First-principles data

We ran DFT (PBEsol) on MnAu8Cu2 (C2/m) and found that its atomic volume is 15.8 Å³/atom.

We ran MACE-MPA-0 (machine-learned potential) on MgGaAs (C2) (remark: doubtful) and found that its atomic volume is 23.3 Å³/atom.

Experimentally, ScCu2Ga (Fm-3m) has a volume of 14.59 Å³/atom (diffraction). When L21 ScCu2Ga is calculated with r2SCAN+SOC, the atomic volume is 14.4 Å³/atom.

We ran DFT (PBEsol) on Ba3Sr2Nb4O15 (P3m1) and found that its atomic volume is 13.7 Å³/atom.

When Ca4MgTe3S2 (Imm2) is calculated with r2SCAN meta-GGA, the atomic volume is 27.8 Å³/atom.

When Pb2BiI (R-3m) is calculated with DFT (PBEsol), the atomic volume is 35.8 Å³/atom.

We ran PET-OMat-S (machine-learned potential) on Ca3Ag3As2Sb (P-62m) and found that its atomic volume is 23.0 Å³/atom.

Experimentally, WIr3 (P63/mmc) has a volume of 14.35 Å³/atom (diffraction). When D019 WIr3 (P63/mmc) is calculated with PET-OMat-S (machine-learned potential), the atomic volume is 14.7 Å³/atom.

We ran r2SCAN+SOC on BaSr2Pd (Cmcm) and found that its atomic volume is 41.9 Å³/atom.

We ran r2SCAN meta-GGA on Ta4IrRhNi16 (P-1) and found that its atomic volume is 12.0 Å³/atom.

When SrAuP (Immm) is calculated with DFT (PBEsol), the atomic volume is 22.5 Å³/atom.

We ran HSE06 hybrid DFT on Rb2AgCl7 (C2/m) and found that its atomic volume is 32.6 Å³/atom.

We ran SevenNet-0 (machine-learned potential) on AgSbH6 (Fm-3m) and found that its atomic volume is 11.3 Å³/atom.

We ran PET-OMAD-S (machine-learned potential) on HfZrNb2Si2 (I4mm) and found that its atomic volume is 17.6 Å³/atom.

We ran rVV10 on AtBr3 (Cmc2_1) and found that its atomic volume is 35.4 Å³/atom.

Experimentally, CdVO3 (Pnma) has a volume of 13.39 Å³/atom (diffraction). When CdVO3 (P-1) is calculated with HSE06+D3(BJ), the atomic volume is 13.7 Å³/atom.

When TiNiP (Pnma) is calculated with DFT (PBEsol), the atomic volume is 12.1 Å³/atom.

We ran PET-OMat-S (machine-learned potential) on Hf2PtNiGe2 (Cm) and found that its atomic volume is 18.2 Å³/atom.

We ran HSE06 hybrid DFT on BaBF5 (Amm2) and found that its atomic volume is 14.1 Å³/atom.

As measured, Au3Zn (Cmce) has a volume of 16.26 Å³/atom (diffraction). When Au3Zn (Pm-3m) is calculated with DFT (PBEsol), the atomic volume is 16.2 Å³/atom.

When Ca2CoCu2O5 (Cmmm) is calculated with DFT (PBEsol), the atomic volume is 11.5 Å³/atom.

When NiWO4 (P2/c) is measured, the volume is 10.65 Å³/atom (diffraction). When nickel tungstate (NiWO4) (P2/c) is calculated with r2SCAN meta-GGA (remark: not the ground state), the atomic volume is 10.6 Å³/atom.

When Sc4Hf4CoIr3Cu4 (P-43m) is calculated with PET-OMat-S (machine-learned potential), the atomic volume is 16.9 Å³/atom.

We ran r2SCAN meta-GGA on Pd3In (Pmmn) and found that its atomic volume is 16.0 Å³/atom.